1. orthorhombic Cu₂HOI in Pnma, at 16 GPa: PBEsol (remark: doubtful: the gap is so narrow that the bands may be crossed or inverted) calculated smallest direct gap 0.309 eV
2. orthorhombic FeTeSe in Pmn2₁: LDA (remark: doubtful: the gap is so narrow that the bands may be crossed or inverted) calculated smallest direct gap 0.763 eV
3. NiAs-type barium oxide, -0.8% uniaxial strain along [1-100]: vdW-DF calculated smallest direct gap 2.643 eV [experiment: unstrained BaO (NaCl type, Fm-3m): smallest direct gap 3.98 eV (single crystal, 2 K, direct gap at X point)]
4. Janus SnSSe in P3m1: GW (G0W0@PBE) calculated smallest direct gap 1.850 eV
5. HfAsI in P3m1, +2% biaxial strain in the (0001) plane: GW (G0W0@PBE) (remark: doubtful: the step to a band edge, which was taken from another method's bands, may not hold here) calculated smallest direct gap 2.475 eV
6. orthorhombic BaSrZrHfO₆ in Pmmm: PBE0@PBE calculated smallest direct gap 6.041 eV
7. InGaSSe in P-6m2, -3% uniaxial strain along [1-100], other dimensions held: PBE+D3 calculated smallest direct gap 0.771 eV
8. Li2S in Fm-3m, on the lattice of Li2Se: HSE06@PBE calculated smallest direct gap 4.603 eV
9. monoclinic Ge₈SSe₇ in Pm: r²SCAN+rVV10 calculated smallest direct gap 1.057 eV
10. PbBr2 in Pnma, -1% uniaxial strain along [100]: HSE06@PBE calculated smallest direct gap 3.353 eV
11. MoSTe, freestanding sheet: HSE06 calculated smallest direct gap 1.896 eV
12. trigonal YBiGaN₃ in P3m1: GW (G0W0@PBE) calculated smallest direct gap 0.710 eV
13. rhombohedral Sc₂CO in R-3m, +1.6% biaxial strain in the (0001) plane: r2SCAN (remark: doubtful: the gap is so narrow that the bands may be crossed or inverted) calculated smallest direct gap 0.621 eV
14. rhombohedral yttrium oxyfluoride in R-3m: mBJ calculated smallest direct gap 6.646 eV [experiment: band gap 7.2 eV (powder)]
15. LaYAl2O6 in P4/mmm, at 1.5 GPa: PBE0@PBE calculated smallest direct gap 6.051 eV
16. CdI2-type hafnium disulfide: HSE06 calculated smallest direct gap 2.701 eV
17. monoclinic H₄SnN₂F₂ in C2/m, +1.5% shear strain between [001] and [010]: HSE06@PBE calculated smallest direct gap 4.678 eV
18. anti-K2NiF4-type Ca₄Sb₂O: PBEsol+D4+SOC calculated smallest direct gap 0.897 eV
19. tetragonal NaYGe₂O₆ in P4/mmm, at 16 GPa: GW (G0W0@PBE) calculated smallest direct gap 5.164 eV
20. orthorhombic BaSrHfTiO₆ in Pmmm: PBE0 calculated smallest direct gap 4.664 eV
21. MgZnHfSnO6 in R3, +2.4% uniaxial strain along [0001], other dimensions held: HSE06@PBE calculated smallest direct gap 4.925 eV
22. trigonal Mo₂SeTe₃ in P3m1, +1.5% biaxial strain in the (0001) plane: PBE calculated smallest direct gap 0.781 eV
23. anatase-type ZrO2 in I41/amd: PBE0 calculated smallest direct gap 6.637 eV [experiment: ZrO2 (monoclinic, P21/c): smallest direct gap 5.3 eV (electron energy loss spectroscopy)]
24. tetragonal MgZnO₂ in P4/mmm: GW (G0W0@PBE) calculated smallest direct gap 4.585 eV [experiment: MgZnO2 (alloy, P63mc): band gap 4.5 eV (film)]